Simulation summary

| compound | space group | system | functional | remark | result | measured |
|---|---|---|---|---|---|---|
| α-GaPO4 | P3121 | - | r2SCAN meta-GGA | - | strongest Raman line 455 cm-1; strongest Raman line percent of area 28; strongest Raman line efficiency 50 ×10⁻⁹ per cm per sr; total Raman efficiency 180 ×10⁻⁹ per cm per sr; mean electronic permittivity 2.60 | electronic permittivity 2.57 (optical) |
| orthorhombic RuAsP | No. 31 | - | r2SCAN meta-GGA | - | strongest infrared line 282 cm-1; strongest infrared line's intensity 666 km/mol; total infrared intensity 2260 km/mol; highest polar longitudinal frequency 466 cm-1 | - |
| rhombohedral LaAl(BO3)2 | No. 148 | n-type carriers | r2SCAN + spin-orbit coupling | The electrons are so heavy that they may hop rather than move in bands, which the calculation assumes | Seebeck coefficient at 300 K (doping 1e+18 per cm³) -732 μV/K; Seebeck coefficient at 300 K (doping 1e+19 per cm³) -534 μV/K; Seebeck coefficient at 300 K (doping 1e+20 per cm³) -336 μV/K; Seebeck coefficient at 300 K (doping 1e+21 per cm³) -137 μV/K | - |
| orthorhombic NaCaAsO4 | No. 62 | at a temperature of 600 K | r2SCAN meta-GGA | - | lattice thermal conductivity 2.0 W/(m K); isotopically pure lattice thermal conductivity 2.0 W/(m K); lattice thermal conductivity in 100 nm grains 1.8 W/(m K); lattice thermal diffusivity 0.75 mm²/s; isochoric heat capacity 2.68 MJ/(m³ K); heat capacity weighted anharmonic linewidth percent of frequency 5.9 | - |
| monoclinic Cs2SiS3 | No. 12 | at a temperature of 300 K | r2SCAN+rVV10 | - | lattice thermal conductivity 0.65 W/(m K); isotopically pure lattice thermal conductivity 0.66 W/(m K); lattice thermal conductivity in 100 nm grains 0.57 W/(m K); lattice thermal diffusivity 0.57 mm²/s; isochoric heat capacity 1.15 MJ/(m³ K); heat capacity weighted anharmonic linewidth percent of frequency 6.4 | - |
| half-Heusler HfCoSb | F-43m | at 600 K | r2SCAN meta-GGA | - | frequency below which heat is carried in 100 nm grains (50%) 96 cm-1; frequency below which heat is carried in 100 nm grains (90%) 172 cm-1 | - |
| tetragonal Cu2MgGeSe4 | No. 121 | p-type carriers | r2SCAN + spin-orbit coupling | The undoped crystal's own electrons and holes change the coefficient by 10 μV/K or more up to 10¹⁸ per cm³ at 600 K and up to 10¹⁹ at 900 K, and the second set's often at heavier doping and lower temperature too. Those values, of which some even have their sign reversed, hang on the gap, and on giving electrons and holes the same relaxation time. r2SCAN usually makes a gap too narrow. HSE06 gives these bands a gap of 1.15 eV | Seebeck coefficient at 300 K (doping 1e+18 per cm³) 533 μV/K; Seebeck coefficient at 300 K (doping 1e+19 per cm³) 340 μV/K; Seebeck coefficient at 300 K (doping 1e+20 per cm³) 173 μV/K; Seebeck coefficient at 300 K (doping 1e+21 per cm³) 71 μV/K | - |
| zircon-type ScPO4 | No. 141 | - | r2SCAN meta-GGA | - | band edge's slope at 300 K (valence edge at a fixed lattice) 0.30 meV/K; band edge's zero point shift (valence edge at a fixed lattice) 333 meV; band edge's shift at 300 K (valence edge at a fixed lattice) 373 meV | - |
| triclinic BaCu2GeSeS3 | No. 1 | p-type carriers | HSE06 + spin-orbit coupling | - | highest power factor over relaxation time (300 K) 3.4 ×10¹⁰ W/(m K² s); highest power factor over relaxation time (600 K) 8.9 ×10¹⁰ W/(m K² s); highest power factor over relaxation time (900 K) 15 ×10¹⁰ W/(m K² s) | - |
| trigonal GaGeAsS | No. 156 | n-type carriers | r2SCAN + spin-orbit coupling | The undoped crystal's own electrons and holes change the coefficient by 10 μV/K or more up to 10¹⁸ per cm³ at 900 K, and the second set's often at heavier doping and lower temperature too. Those values hang on the gap, and on giving electrons and holes the same relaxation time. r2SCAN usually makes a gap too narrow. HSE06 gives these bands a gap of 1.50 eV | highest power factor over relaxation time (300 K) 23 ×10¹⁰ W/(m K² s); highest power factor over relaxation time (600 K) 64 ×10¹⁰ W/(m K² s); highest power factor over relaxation time (900 K) 100 ×10¹⁰ W/(m K² s) | - |
| hexagonal NaBeAs | No. 194 | n-type carriers | r2SCAN + spin-orbit coupling | - | highest power factor over relaxation time (with a coefficient of at least 100 microvolt per K, 300 K) 27 ×10¹⁰ W/(m K² s) | - |
| cubic PtIn6Ga2O8 | No. 225 | - | r2SCAN meta-GGA | - | Frohlich binding (hole) 194 meV; Frohlich binding (electron) 27 meV | - |
| olivine NiPO4 | - | at a temperature of 300 K | r2SCAN+U | - | cubic forces at classical thermal displacements percent of harmonic 15; four phonon percent of heat carrying phonons scattering 5; tunnelling percent of conductivity 4 | - |
| monoclinic MnTiVSe4 | No. 8 | - | r2SCAN meta-GGA | - | mean phonon frequency (Mn) 135 cm-1; mean phonon frequency (Ti) 207 cm-1; mean phonon frequency (V) 198 cm-1; mean phonon frequency (Se) 152 cm-1 | - |
| hexagonal La3AlVS7 | No. 173 | - | r2SCAN and HSE06 | - | electronic permittivity 6.02; ionic permittivity 9.23; refractive index 2.45; birefringence 0.009; reflectance below the gap 0.177; electronic polarisability 41.2 Å³ per formula unit | - |
| orthorhombic YRh3Si2 | No. 74 | - | r2SCAN meta-GGA | - | rms displacement along one axis at 0 K (Y) 0.041 Å; rms displacement along one axis at 0 K (Rh) 0.035 Å; rms displacement along one axis at 0 K (Si) 0.046 Å | - |
| orthorhombic ZnPdPt2O6 | No. 65 | - | r2SCAN meta-GGA | - | strongest infrared line 621 cm-1; strongest infrared line's intensity 1482 km/mol; total infrared intensity 3860 km/mol; highest polar longitudinal frequency 738 cm-1 | - |
| orthorhombic BaY2O4 | No. 62 | - | r2SCAN meta-GGA | - | percent change of axes for 1 percent of volume (a) 0.41; percent change of axes for 1 percent of volume (b) 0.26; percent change of axes for 1 percent of volume (c) 0.33 | - |
| tetragonal AgCuHgSnS4 | No. 82 | - | r2SCAN meta-GGA | - | mean on site force constant (Ag) 46 N/m; mean on site force constant (Cu) 62 N/m; mean on site force constant (Hg) 59 N/m; mean on site force constant (Sn) 200 N/m; mean on site force constant (S) 124 N/m | - |
| triclinic Ba3Bi2O6 | No. 2 | p-type carriers | r2SCAN + spin-orbit coupling | The holes are so heavy that they may hop rather than move in bands, which the calculation assumes | Seebeck coefficient at 300 K (doping 1e+18 per cm³) 658 μV/K; Seebeck coefficient at 300 K (doping 1e+19 per cm³) 460 μV/K; Seebeck coefficient at 300 K (doping 1e+20 per cm³) 262 μV/K; Seebeck coefficient at 300 K (doping 1e+21 per cm³) 64 μV/K | - |
| KLaS2 | R-3m | at 600 K | r2SCAN+rVV10 | - | frequency below which heat is carried (50%) 64 cm-1; frequency below which heat is carried (90%) 118 cm-1 | - |
| monoclinic Ca6Te5 | No. 12 | at a temperature of 600 K | r2SCAN+rVV10 | - | frequency below which heat is carried (50%) 41 cm-1; frequency below which heat is carried (90%) 83 cm-1 | - |
| monoclinic SmTiO3Cl | No. 12 | - | r2SCAN meta-GGA | - | highest phonon frequency 807 cm-1; highest longitudinal phonon frequency at gamma 807 cm-1; mean phonon frequency 317 cm-1; Debye temperature of the mean phonon frequency 607 K; widest phonon gap 0 cm-1; zero point energy 58.9 meV/atom | - |
| orthorhombic Li4Ba3As4 | No. 71 | at a temperature of 600 K | r2SCAN meta-GGA | - | lattice thermal conductivity 0.75 W/(m K); isotopically pure lattice thermal conductivity 0.76 W/(m K); lattice thermal conductivity in 100 nm grains 0.66 W/(m K); lattice thermal diffusivity 0.45 mm²/s; isochoric heat capacity 1.67 MJ/(m³ K); heat capacity weighted anharmonic linewidth percent of frequency 7.4 | - |
| trigonal Te | No. 152 | - | r2SCAN and r2SCAN+rVV10 | - | static dielectric constant 43.3 | static permittivity 35 (approximate) |
| CdBeS2 | Pmc21 | - | r2SCAN meta-GGA | - | refractive indices for light polarised (along a) 2.254; refractive indices for light polarised (along b) 2.338; refractive indices for light polarised (along c) 2.323 | - |
| TaNiAs | Pnma | electrons | HSE06 + spin-orbit coupling | - | Seebeck coefficient at 300 K (doping 1e+18 per cm³) 33 μV/K; Seebeck coefficient at 300 K (doping 1e+19 per cm³) 27 μV/K; Seebeck coefficient at 300 K (doping 1e+20 per cm³) -31 μV/K; Seebeck coefficient at 300 K (doping 1e+21 per cm³) -40 μV/K | - |
| orthorhombic Ba2Pb | No. 62 | n-type carriers | r2SCAN + spin-orbit coupling | The undoped crystal's own electrons and holes change the coefficient by 10 μV/K or more up to 10¹⁸ per cm³ at 300 K, up to 10¹⁹ at 600 K and up to 10²⁰ at 900 K, and the second set's often at heavier doping and lower temperature too. Those values hang on the gap, and on giving electrons and holes the same relaxation time. r2SCAN usually makes a gap too narrow. HSE06 gives these bands a gap of 0.28 eV | Seebeck coefficient at 600 K (doping 1e+18 per cm³) -82 μV/K; Seebeck coefficient at 600 K (doping 1e+19 per cm³) -175 μV/K; Seebeck coefficient at 600 K (doping 1e+20 per cm³) -122 μV/K; Seebeck coefficient at 600 K (doping 1e+21 per cm³) -64 μV/K | - |
| aravaipaite (Pb3AlF9·H2O) | No. 2 | - | r2SCAN meta-GGA | - | strongest infrared line 3494 cm-1; strongest infrared line's intensity 1245 km/mol; total infrared intensity 7591 km/mol; highest polar longitudinal frequency 3510 cm-1 | - |
| AgPdF6 | Cc | - | r2SCAN and HSE06 | - | static dielectric constant 9.7 | - |
| SrLaAgSe3 | Pnma | - | r2SCAN+rVV10 | - | rms displacement at 298 K (La, a) 0.090 Å; rms displacement at 298 K (La, b) 0.082 Å; rms displacement at 298 K (La, c) 0.107 Å; rms displacement at 298 K (Se, a) 0.106 Å; rms displacement at 298 K (Se, b) 0.098 Å; rms displacement at 298 K (Se, c) 0.101 Å | - |
| tetragonal Cu2MoSe4 | No. 121 | p-type carriers | HSE06 + spin-orbit coupling | - | Seebeck coefficient at 600 K (doping 1e+18 per cm³) 639 μV/K; Seebeck coefficient at 600 K (doping 1e+19 per cm³) 442 μV/K; Seebeck coefficient at 600 K (doping 1e+20 per cm³) 255 μV/K; Seebeck coefficient at 600 K (doping 1e+21 per cm³) 116 μV/K | - |